Computed values

Task: estimate the DFT (PBE) result for a neutral interstitial H atom (H_i) in silver indium chromium oxide AgInCr2O8 in I-4 (24-atom supercell) (remark: doubtful: the moment doesn't fit the electron count, so bands are partly filled on this k-mesh).
Answer: net spin moment of the cell 0.674 μB and largest spin moment on one atom 0.447 μB

Q: What does revPBE give for Ga2AlN3 in P63mc?
A: The calculated widest gap near the Fermi level is 2.692 eV and the calculated gap between filled and empty levels is 2.692 eV.
Measurements on Ga2AlN3 (alloy, P63mc) find a band gap of 4.09 eV (film, photoluminescence peak).

Task: estimate the DFT (PBEsol) result for the yttrium aluminum indium nitride YAlIn2N4 in R-3m.
Answer: calculated band gap 1.5 eV

Q: What does DFT-LDA give for a neutral Si vacancy defect (Vac_Si) in ordered Sn0.25Ge0.25Si0.5O2 in Cmmm (24-atom supercell) (remark: doubtful: the moment doesn't fit the electron count, so bands are partly filled on this k-mesh)?
A: The net spin moment of the cell is 3.767 μB and the largest spin moment on one atom is 0.357 μB.

Q: What does DFT (PBEsol) give for tungsten trioxide in P21/c (remark: doubtful)?
A: The mean distance to the nearest neighbour is 1.794 Å.

Task: estimate the DFT (PBEsol) result for TiRuNiAl intermetallic in P4mm.
Answer: volume 13 Å³ per atom

Task: estimate the DFT (PBEsol) result for a neutral Si-on-Ge antisite (site 4 of 7) in SnGe7Si4 in P3m1 (48-atom cell).
Answer: mean outward shift of the defect site's first shell of neighbours -0.039 Å and largest shift of a host atom 0.046 Å

Task: estimate the DFT-LDA result for the (010) surface of vanadium titanium silicide VTiSi2 in Cmmm (t_film = 6.3 Å).
Answer: work function 4.2 eV